First-principles data

PBE gives TiHfSr2O6 (#99) a volume per atom of 13 Å³ per atom.
PBE gives NbSnSr2O6 (#123) a volume per atom of 14 Å³ per atom.
PET-MAD-S 1.6 (machine-learned potential) predicts that In7P6As (#160) has a volume per atom of 26 Å³ per atom.
PET-OMat-S (machine-learned potential) predicts that Mo2W (#164) has a volume per atom of 16 Å³ per atom.
PBE gives Cs2O (#166) (-3% strain applied along the [1-100] axis) a volume per atom of 39 Å³ per atom. Experiment gives unstrained Cs2O (R-3m) a volume of 33.10 Å³/atom (diffraction).
r²SCAN predicts that Ta (Im-3m) has a volume per atom of 18 Å³ per atom. When it is measured, the volume is 18.06 Å³/atom (diffraction).
PBE gives PbRuSr2O6 (#87) a volume per atom of 14 Å³ per atom.
rev-vdW-DF2 predicts that Sn2SSe (#31) has a volume per atom of 26 Å³ per atom.
SevenNet-0 (machine-learned potential) gives SiSn (#8) (+0.75% strain applied along the [010] axis) a volume per atom of 27 Å³ per atom.
LDA+U predicts that cuprite (Cu2O) (+0.75% strain applied along the [001] axis) has a volume per atom of 12 Å³ per atom. In the lab, unstrained Cu2O (Pn-3m) shows a volume of 12.97 Å³/atom (diffraction).
PBEsol+D3(BJ) gives InAuSeTe (#156) (pressure: 4 GPa) a volume per atom of 27 Å³ per atom.
PBEsol gives Ru6Ge2Si (#174) ((0001) in-plane biaxial strain of +1%) a volume per atom of 14 Å³ per atom.